Relaxed structures from a DFT study of interstitial Cl in Ta3N5 (Cmcm)

They can include metastable forms and reference structures, such as a clean host or a free molecule. Learned potentials proposed many of the starting structures, and made any amorphous part.

A periodic cell (ClN50Ta30, charge -1), relaxed in r2SCAN with forces of up to 0.15 eV/Å left:
81
Lattice="0 -10.2616 0 0 0 10.2984 -9.6807 -5.1308 0" pbc="T T T"
Ta -7.733 -11.629 0.589
Ta -3.869 -11.616 0.623
Ta -5.814 -6.489 0.647
Ta -1.935 -6.498 0.608
Ta -0.002 -1.378 0.644
N -0.001 -7.093 0.743
N -5.808 -12.228 0.769
N -7.745 -7.108 0.792
N -3.877 -7.09 0.765
N -1.95 -1.967 0.765
N -7.496 -9.766 1.161
N -3.865 -9.767 1.24
N -0.012 -9.772 1.227
N -5.827 -4.634 1.24
N -2.034 -4.638 1.218
N -7.763 -12.71 2.569
Ta -7.77 -8.29 2.591
Ta -0.031 -8.254 2.602
Ta -3.901 -8.235 2.583
N -5.814 -7.532 2.58
N -1.948 -7.545 2.579
Ta -5.835 -3.099 2.587
Ta -1.985 -3.124 2.602
N -3.877 -2.406 2.582
N -0.023 -2.319 2.561
Cl -9.468 -10.165 2.985
N -3.86 -9.766 3.937
N -0.03 -9.796 3.914
N -5.817 -4.637 3.926
N -2.293 -4.617 3.994
N -7.171 -9.691 4.058
N -5.83 -12.22 4.379
N -7.752 -7.107 4.385
N -3.883 -7.099 4.402
N -1.955 -1.972 4.404
Ta -7.764 -11.532 4.451
N -0.034 -7.212 4.453
Ta -5.819 -6.483 4.548
Ta -1.964 -6.48 4.524
Ta -0.011 -1.37 4.531
Ta -3.89 -11.615 4.55
Ta -9.679 -14.001 5.774
Ta -7.689 -8.874 5.798
Ta -3.871 -8.874 5.774
Ta -5.826 -3.731 5.763
Ta -1.959 -3.75 5.789
N -7.745 -13.381 5.885
N -9.675 -8.326 5.891
N -1.946 -8.281 5.927
N -3.898 -3.122 5.943
N -5.764 -8.222 5.972
N -7.897 -10.739 6.34
N -3.898 -10.723 6.388
N -9.666 -5.629 6.371
N -5.816 -5.577 6.382
N -1.858 -5.61 6.377
N -9.676 -12.991 7.72
N -5.825 -12.926 7.734
Ta -7.757 -12.258 7.697
Ta -3.876 -12.266 7.734
N -7.725 -7.802 7.734
Ta -9.667 -7.14 7.713
Ta -1.911 -7.137 7.723
N -1.935 -2.679 7.731
N -3.847 -7.794 7.756
Ta -5.777 -7.117 7.751
N -7.783 -10.732 9.048
N -3.888 -10.724 9.084
N -9.666 -5.615 9.068
N -5.797 -5.587 9.093
N -1.917 -5.6 9.072
N -7.745 -13.404 9.536
N -5.791 -8.26 9.536
N -1.927 -8.285 9.55
N -3.878 -3.146 9.534
N -9.675 -8.292 9.554
Ta -7.727 -8.882 9.672
Ta -3.87 -8.871 9.691
Ta 0 -8.9 9.691
Ta -5.815 -3.743 9.692
Ta -1.941 -3.748 9.69
